Simulation summary

Compound  Symmetry  Case  Theory  Remark  Highest zone-center phonon [cm-1]  expt.
AuAsTe₄  C2/m  uniaxially strained by -1.5% along [100]  r²SCAN  without LO-TO splitting  153  -
InZr₂B₂  Cmmm  -  HSE06  without LO-TO splitting  980  -
half-Heusler PbPtZr  -  -  PBEsol  without LO-TO splitting  175  -
In₄AgNi  P4/mmm  under 6 GPa  PET-OMat-S (machine-learned potential)  without LO-TO splitting  205  -
Al₂GaAs₃  Cmc2₁  -  PBEsol  without LO-TO splitting  366  -
Cd4SSeTe2  R3m  -  Stillinger-Weber (force field)  without LO-TO splitting  343  -
In3AlPAs3  Pmm2  at 2 GPa  PBEsol  without LO-TO splitting  398  -
Lu3Se2SF3  R32  -  PBEsol  without LO-TO splitting  374  -
CdTlFI₂  P2₁/m  keeping the TlCdFBr₂ lattice  r²SCAN+rVV10  without LO-TO splitting  342  -
Ni₂Dy₂Te  P6̄m2  -  PET-OMat-S (machine-learned potential)  without LO-TO splitting  241  -
baddeleyite-type NbNO  P21/c  +1.5% biaxial strain in the (010) plane, other dimensions held  r²SCAN  without LO-TO splitting  789  -
Ti₂SrCa₂O₇  I4/mmm  -  MACE-MPA-0 (machine-learned potential)  without LO-TO splitting  689  -
Heusler MnCo₂Sb  -  under 6 GPa  CHGNet 0.3.0 (machine-learned potential)  without LO-TO splitting  153  -
RbHS  R3m  under 3 GPa  r²SCAN  without LO-TO splitting  2690  -
Cr₂HfSiC₄  P3m1  -  HSE06  without LO-TO splitting  745  -
PdIr₃Y₄  P4/mmm  -  PET-OMat-S (machine-learned potential)  without LO-TO splitting  212  -
TlRb₂NaCl₆  R3̄  -  PBEsol  without LO-TO splitting  260  -
Ga₃Cu₂Ta  P4/mmm  -  PET-OMat-S (machine-learned potential)  without LO-TO splitting  199  -
TiSiC₂  P4̄m2  +2% [001] uniaxial strain, lateral dimensions fixed  PBEsol  without LO-TO splitting  797  -
Ag2PbSe2O8  R-3m  -  PBEsol  without LO-TO splitting  820  -
SrGe₃Si  I4mm  -  PET-MAD-S 1.6 (machine-learned potential)  without LO-TO splitting  273  -
Cd₃SnSSe₃  R3m  under 0.5 GPa  PBEsol  without LO-TO splitting  215  -
L21 GaMnCo₂  -  +1.6% [110] uniaxial strain, lateral dimensions fixed  HSE06  doubtful; without LO-TO splitting  254  GaMnCo2 (Fm-3m): highest zone-centre phonon 260 cm⁻¹ (film, room-temperature infrared reflectance and transmittance)
TlKI₂  R3m  uniaxially strained by +1.5% along [112̄0]  r²SCAN  without LO-TO splitting  109  -
GaAlNP  P1  uniaxially strained by +2.25% along [100]  PET-MAD-S 1.6 (machine-learned potential)  without LO-TO splitting  679  -
W₃Nb₂Zr  P4/mmm  keeping the MoNb₂W₃ lattice  HISS  without LO-TO splitting  280  -
Al₂B₅N₆P  R3m  -  PBEsol  without LO-TO splitting  1182  -
GaHg₂CuSe₄  I4̄2m  -  N12  without LO-TO splitting  221  -
ZnN₆  P2₁/c  +1.5% (100) biaxial strain  rVV10  doubtful: the cell may not be fully relaxed; without LO-TO splitting  2177  -
GeSi5N8  F-43m  -  PBEsol  without LO-TO splitting  960  -
Sr3Sc2Cu2O5Te2  I4/mmm  -  MACE-MPA-0+D3(BJ) (machine-learned potential)  without LO-TO splitting  711  -
AcBr₂I  Cmcm  +3% [010] uniaxial strain, lateral dimensions fixed  PBEsol  without LO-TO splitting  145  -